{"formula": "Li3Cr2MnO6", "sg": "P-1", "xc": "PBE+U", "volume [Å³/atom]": 9.3}
{"formula": "ordered Ga0.5Al0.5P", "sg": "P3m1", "case": "[0001] axis strained uniaxially by -1.5%", "xc": "GFN1-xTB (tight binding)", "volume [Å³/atom]": 21.7}
{"formula": "Li2ClI", "sg": "R-3m", "case": "-2.4% biaxial strain in the (10-10) plane", "xc": "PET-MAD-S 1.6 (machine-learned potential)", "volume [Å³/atom]": 21.3}
{"formula": "Ba2Fe2OS2F2", "sg": "I4/mmm", "xc": "DFT-PBEsol", "volume [Å³/atom]": 17.4, "measured": "volume 18.03 Å³/atom (diffraction)"}
{"formula": "RuNiSi4", "sg": "R-3m", "case": "at p = 2.5 GPa", "xc": "DFT-PBEsol", "volume [Å³/atom]": 13.7}
{"formula": "SrZrO3", "sg": "P63/mmc", "xc": "DFT-r2SCAN", "volume [Å³/atom]": 14.8, "measured": "SrZrO3 (Pnma): volume 13.79 Å³/atom (diffraction)"}
{"formula": "AgCu2Al", "sg": "R3m", "case": "at p = 1.5 GPa", "xc": "PET-OMAD-S (machine-learned potential)", "volume [Å³/atom]": 13.3}
{"formula": "Au10SnBi", "sg": "C2", "case": "[100] axis strained uniaxially by +1.6%", "xc": "DFT-PBE", "volume [Å³/atom]": 19.4}
{"formula": "Ba2YNbO6", "sg": "Fm-3m", "case": "+1% biaxial strain in the (111) plane", "xc": "LAK", "volume [Å³/atom]": 15.9, "measured": "unstrained Ba2YNbO6 (Fm-3m): volume 14.99 Å³/atom (diffraction)"}
{"formula": "NiBNP", "sg": "P-6m2", "case": "biaxial ε_∥ = -1.2%, (0001) plane", "xc": "rev-vdW-DF2", "volume [Å³/atom]": 13.5}
{"formula": "Y3TiO6", "sg": "P-62m", "xc": "DFT-PBEsol", "volume [Å³/atom]": 16.8}
{"formula": "Ta2NbMoC4", "sg": "Cm", "case": "+2.4% biaxial strain in the (001) plane", "xc": "DFT-PBE", "volume [Å³/atom]": 11.4}
{"formula": "h-BN", "case": "biaxial ε_∥ = +2.4%, (0001) plane", "xc": "rVV10", "volume [Å³/atom]": 9.6, "measured": "unstrained BN (P63/mmc): volume 9.04 Å³/atom (diffraction)"}
{"formula": "Fe4Co", "sg": "Fmmm", "case": "[100] axis strained uniaxially by +1.5%", "xc": "MEAM (force field)", "volume [Å³/atom]": 11.6}
{"formula": "Ca2TiReO6", "sg": "Fm-3m", "xc": "DFT-PBEsol", "volume [Å³/atom]": 11.5}
{"formula": "Zr2MnB10", "sg": "Pbam", "xc": "DFT-PBE", "volume [Å³/atom]": 9.8}
{"formula": "hexagonal WC", "case": "biaxial ε_∥ = +1%, (0001) plane", "xc": "PET-OMat-S (machine-learned potential)", "volume [Å³/atom]": 10.7, "measured": "unstrained WC (P-6m2): volume 10.38 Å³/atom (300 K, diffraction)"}
{"formula": "ordered Hg0.5Cd0.5Se0.25S0.25Te0.5", "sg": "Pmm2", "case": "biaxial ε_∥ = -1%, (001) plane", "xc": "Stillinger-Weber (force field)", "volume [Å³/atom]": 29.6}
{"formula": "Co5Ag2Cu", "sg": "P3m1", "case": "biaxial ε_∥ = -2.25%, (0001) plane", "xc": "DFT-PBEsol", "volume [Å³/atom]": 11.8}
{"formula": "Ag2TeO3", "sg": "C2/m", "case": "[100] axis strained uniaxially by -1%", "xc": "DFT-PBEsol", "volume [Å³/atom]": 18.3, "measured": "unstrained Ag2TeO3 (P21/c): volume 15.13 Å³/atom (diffraction)"}
{"formula": "MoVN2", "sg": "P4/mmm", "case": "at p = 15 GPa", "xc": "PET-OMAD-S (machine-learned potential)", "volume [Å³/atom]": 8.8}
{"formula": "MgGeZn2O4", "sg": "Pm", "xc": "DFT-PBEsol", "volume [Å³/atom]": 12.7}
{"formula": "Sr2PbTiO6", "sg": "P4/mmm", "xc": "DFT-PBE", "volume [Å³/atom]": 14.0}
{"formula": "ZrSiO4", "sg": "Cmmm", "case": "at p = 12 GPa", "xc": "rigid-ion Morse (force field)", "volume [Å³/atom]": 10.1, "measured": "ZrSiO4 (I41/amd) at ambient pressure: volume 10.88 Å³/atom (diffraction)"}